First-principles data

formula  space group  system  functional  remark  result  measured
Re6Mn23  Fmm2  -  r2SCAN  -  volume per atom 13.5 Å³ per atom  -
In2Zn3O4  I-4m2, #119  -  r2SCAN  -  E_f -1.34 eV atom⁻¹  -
Ca3LaAlAs4  Pnnm  -  r2SCAN  -  E_f -1.34 eV atom⁻¹  -
Ni2MoSi2  R-3m, #166  -  r2SCAN  -  volume per atom 12.3 Å³ per atom  -
Ru2O5  C2/c, #15  -  r2SCAN+U  -  theoretical density 6.28 g/cm³; energy above the convex hull of competing phases 93 meV/atom  -
BaMnF4  Cmc21  -  r2SCAN+U  -  G 24 GPa; E 62 GPa  -
Mo2Fe3LiO8  C2/m, #12  -  r2SCAN+U  -  theoretical density 5.30 g/cm³; energy above the convex hull of competing phases 15 meV/atom  -
SrF2  Amm2  -  r2SCAN  -  volume per atom 14.6 Å³ per atom  SrF2 (Fm-3m): volume = 15.54 Å³/atom (diffraction)
YSi2N3  Cmc21, #36  -  the learned potential PET-MAD, at its own relaxed structure and not DFT's  -  V0 (MLIP-relaxed structure) 12.82 Å³ per atom; ML-potential energy of formation for structures optimised with the same potential -1.141 eV atom⁻¹; machine-learned force field energy above the hull of competing phases at MLFF-optimised geometries 310 meV/atom  -
LiV5O7F  R3m  -  r2SCAN+U  -  G 60 GPa; E 158 GPa  -
Fe2NiGa  P4/nmm  -  r2SCAN with spin-orbit coupling in second variation  -  orbital magnetic moment of the most magnetic atom (r2SCAN) 0.042 μB  -
Re2TcO7  I-4m2  (103) surface  r2SCAN  -  γ_surf 0.99 J m⁻²  -
CrO5S  P212121, #19  -  r2SCAN+U  the magnetic order is undecided  maximum on-site magnetic moment 1.86 μB; Js 0.28 T; FM stabilisation energy against the most favourable competing order 2 meV per magnetic atom  -
pyrite-type NiS2  Pa-3  -  HSE06  -  computed Eg 2.25 eV  band gap = 0.3 eV (cubic pyrite, 300 K, optical studies)
CrPa2Si2  Cmcm, #63  -  r2SCAN  -  theoretical density 9.53 g/cm³; energy above the convex hull of competing phases 24 meV/atom; cohesive energy per atom 5.50 eV atom⁻¹; total density of states (TDOS) at EF 1.08 per eV per atom  -
Sc2PdO4  P21/c, #14  -  r2SCAN  -  volume per atom 11.6 Å³ per atom  -
epsilon-InSe  P-6m2  (0001) surface  r2SCAN+rVV10  -  γ_surf 0.13 J m⁻²  -
V2Ti4Sr5KN12  P4mm, #99  -  r2SCAN  -  bulk modulus K 124 GPa  -
Mn5B3  I4/mcm  -  r2SCAN  -  G 167 GPa; E 389 GPa  -
Li6O4  C2/m, #12  -  r2SCAN  -  E_f -1.78 eV atom⁻¹  -
WVScO7  P21/c, #14  -  r2SCAN+rVV10  -  total magnetic moment per atom 0.00 μB per atom  -
Sb2SiSe5  Cmc21, #36  -  r2SCAN+rVV10  -  theoretical density 4.53 g/cm³; energy above the convex hull of competing phases 117 meV/atom; cohesive energy per atom 3.24 eV atom⁻¹  -
Nb12Li11O36  P1, #1  -  r2SCAN  -  volume per atom 10.8 Å³ per atom  -
S(11-20) surface  R-3, #148  -  r2SCAN+D4  -  γ_surf 0.15 J m⁻²  -